Computed values

Formula	Space group	Case	Functional	Result	experiment
Heusler GaMnCo2	-	In replacing Mn (InMn), site fraction 1/8	r2SCAN	a 5.729 Å; avg. dopant–NN distance (8 neighbors) 2.523 Å; change in cell volume per atom 2.764 %	-
potassium copper hafnium sulfide (KCuHfS3)	#63	Sb replacing Hf (SbHf), site fraction 1/6	r2SCAN	a 3.751 Å; cell parameter along the b axis 14.10 Å; lattice constant c 9.831 Å; avg. dopant–NN distance (6 neighbors) 2.660 Å; change in cell volume per atom 1.490 %	-
zinc indium manganese oxide (ZnIn2MnO6)	#146	Si replacing In (SiIn) (site 1 of 2), site fraction 1/8	r2SCAN	a 5.231 Å; lattice constant c 13.76 Å; avg. dopant–NN distance (6 neighbors) 1.856 Å; change in cell volume per atom -1.862 %	-
Cs3HSe2O8	C2/m	-	HSE06	a 11.43 Å; cell parameter along the b axis 6.353 Å; lattice constant c 8.838 Å; theoretical density 3.948 g/cm^3; mean distance to the closest neighbouring atom 1.867 Å; cell angle beta (conventional cell) 116.0 °	a = 10.903, b = 6.39, c = 8.452 Å (295 K, on the paper's own axes)
BaZn2O3	Immm	-	HSE06	a 3.519 Å; cell parameter along the b axis 4.328 Å; lattice constant c 10.54 Å; theoretical density 6.543 g/cm^3; mean distance to the closest neighbouring atom 2.141 Å; average nearest-neighbor distance around Ba (CN = 8) 2.817 Å	-
MgZn3Te4	-	(11-20) film, about 11 Å thick	PBEsol	a 7.504 Å; cell parameter along the b axis 14.37 Å; mean distance to the closest neighbouring atom 2.614 Å; distance between the outermost atomic planes 9.477 Å	-
intermetallic MoNi2	#191	Fe replacing Ni (FeNi), site fraction 1/24	PBEsol	a 4.055 Å; lattice constant c 2.506 Å; avg. dopant–NN distance (11 neighbors) 2.555 Å; change in cell volume per atom 0.368 %	-
sodium magnesium iridium hydride (NaMgIrH6)	#216	Ca replacing Mg (CaMg), site fraction 1/4	r2SCAN	a 6.904 Å; avg. dopant–NN distance (12 neighbors) 2.516 Å; change in cell volume per atom 4.298 %	-
cesium lanthanum indium bromide (CsLaIn2Br6)	#146	-	PBEsol	a 8.179 Å; lattice constant c 21.22 Å	-
MoSTe	-	sheet	r2SCAN	a 3.369 Å; cell parameter along the b axis 5.801 Å; distance between the outermost atomic planes 3.673 Å	-
HgCd4S4Te	#8	-	HSE06	a 14.11 Å; cell parameter along the b axis 4.269 Å; lattice constant c 10.43 Å; theoretical density 5.518 g/cm^3; mean distance to the closest neighbouring atom 2.579 Å; cell angle beta (conventional cell) 119.8 °	-
A15 PdV3	-	Ag replacing Pd (Ag_Pd), site fraction 1/8	r2SCAN	a 4.788 Å; avg. dopant–NN distance (12 neighbors) 2.701 Å; change in cell volume per atom 0.471 %	-
magnesium cadmium zinc selenide (MgCdZnSe3)	#156	P replacing Se (PSe) (next to 1 Cd and 3 Mg), site fraction 1/12	r2SCAN	a 4.148 Å; lattice constant c 10.35 Å; avg. dopant–NN distance (4 neighbors) 2.498 Å; change in cell volume per atom -0.740 %	-
Y5AsSb4	#139	-	r2SCAN	a 4.343 Å; lattice constant c 30.65 Å; theoretical density 5.781 g/cm^3; mean distance to the closest neighbouring atom 3.014 Å; minimum distance between any two atoms 2.911 Å	-
Rb2TiBr6	Fm-3m	-	r2SCAN	a 10.56 Å	a = 10.39 Å (K2PtCl6 type, X-ray powder diffraction)
Ga2In4PAs5	#25	-	r2SCAN	a 4.177 Å; cell parameter along the b axis 4.185 Å; lattice constant c 17.87 Å	-